Simulation summary

We ran DFT-r2SCAN on Pd9Au2Hg2InSb2 (space group P4mm) and found that its bulk modulus B_0 is 146 GPa. When Cd13TeS12 (space group R-3) is calculated with r²SCAN+rVV10, the bulk modulus B_0 is 82 GPa. We ran DFT-PBEsol on Sr2ThSi4O12 (space group P4/nbm, no. 125) and found that its bulk modulus B_0 is 125 GPa. When Sn3O2F2 (space group Cmc2_1, no. 36) is calculated with DFT-r2SCAN, the bulk modulus B_0 is 19 GPa. When orthorhombic tritantalum pentanitride is calculated with r²SCAN+rVV10, the bulk modulus B_0 is 264 GPa. We ran r²SCAN+U on Ba4Fe3Cr(SO4)8 (space group P1, no. 1) and found that its bulk modulus B_0 is 39 GPa. When barium carbodiimide (space group Pa-3, no. 205) is calculated with r²SCAN+rVV10, the bulk modulus B_0 is 52 GPa. As measured, BaCN2 (tetragonal, I4/mcm) has a bulk modulus of 69 GPa (powder, 300 K, high-pressure synchrotron X-ray diffraction in diamond anvil cell). We ran DFT-r2SCAN on Sc2GeO5 (space group C2/c) and found that its bulk modulus B_0 is 154 GPa. When Cs2Ta2Te3S3 (space group Amm2) is calculated with r²SCAN+rVV10, the bulk modulus B_0 is 22 GPa. We ran DFT-r2SCAN on MgNi4P2 (magnesium nickel phosphide) (space group P4_2/mnm, no. 136) and found that its bulk modulus B_0 is 175 GPa. When CoNiB (space group P4/mbm) is calculated with DFT-r2SCAN, the bulk modulus B_0 is 273 GPa. We ran r²SCAN+U on Ni31MnO32 (nickel manganese oxide) (space group Immm, no. 71) and found that its bulk modulus B_0 is 211 GPa. We ran DFT-r2SCAN on Y2ScSi2 (yttrium scandium silicide) (space group Pnma, no. 62) and found that its bulk modulus B_0 is 75 GPa. We ran DFT (LDA) on the Cu-Au-Al compound CuAu3Al2 (space group Pmn2_1, no. 31) and found that its bulk modulus B_0 is 163 GPa. When PdAsP (space group Pbcn, no. 60) is calculated with DFT-r2SCAN, the bulk modulus B_0 is 106 GPa. We ran DFT-r2SCAN on Ti3Os5Ge2 (titanium osmium germanide) (space group R-3m, no. 166) and found that its bulk modulus B_0 is 274 GPa. When AgNb3F18 (silver niobium fluoride) (space group R-3, no. 148) is calculated with r²SCAN+rVV10, the bulk modulus B_0 is 22 GPa. We ran DFT-r2SCAN on magnesium indium selenide (space group I-4, no. 82) and found that its bulk modulus B_0 is 30 GPa. We ran r²SCAN+rVV10 on silicon(IV) oxide (space group P-1, no. 2) and found that its bulk modulus B_0 is 18 GPa. In the lab, SiO2 (amorphous) shows a bulk modulus of 36 GPa. We ran DFT-r2SCAN on HfSn4O10 (hafnium tin oxide) (space group Pmma, no. 51) and found that its bulk modulus B_0 is 211 GPa. When NaInSe2 (space group R-3m) is calculated with r²SCAN+rVV10, the bulk modulus B_0 is 46 GPa. When Sc2Ti11Mo8Pt3B24 (space group Pmmm, no. 47) is calculated with DFT-PBEsol, the bulk modulus B_0 is 255 GPa. We ran DFT-r2SCAN on Co31Pt9Cu6Ge2 (cobalt platinum copper germanide) (space group P3m1, no. 156) and found that its bulk modulus B_0 is 211 GPa. When Si15C12N4 (space group I-43m) is calculated with DFT-r2SCAN, the bulk modulus B_0 is 216 GPa. We ran DFT-r2SCAN on LaCeScPN5 (space group Fmmm) and found that its bulk modulus B_0 is 173 GPa. We ran DFT-r2SCAN on Hf2BTe MAX phase and found that its bulk modulus B_0 is 129 GPa. We ran r²SCAN+U+rVV10 on CuNiF6 (space group R-3) and found that its bulk modulus B_0 is 54 GPa. When ZnRe2N4 (zinc rhenium nitride) (space group P6_3/mmc, no. 194) is calculated with DFT-r2SCAN, the bulk modulus B_0 is 220 GPa. We ran r²SCAN+rVV10 on PtSn3O8 (platinum tin oxide) (space group Pmn2_1, no. 31) and found that its bulk modulus B_0 is 216 GPa. We ran r²SCAN+rVV10 on NaPtSc6I12 (sodium platinum scandium iodide) (space group R-3, no. 148) and found that its bulk modulus B_0 is 23 GPa. We ran r²SCAN+rVV10 on K3BiO (potassium bismuth oxide) (space group P2_1/m, no. 11) and found that its bulk modulus B_0 is 15 GPa. When LiReO4 (space group P3121) is calculated with DFT-r2SCAN, the bulk modulus B_0 is 6 GPa.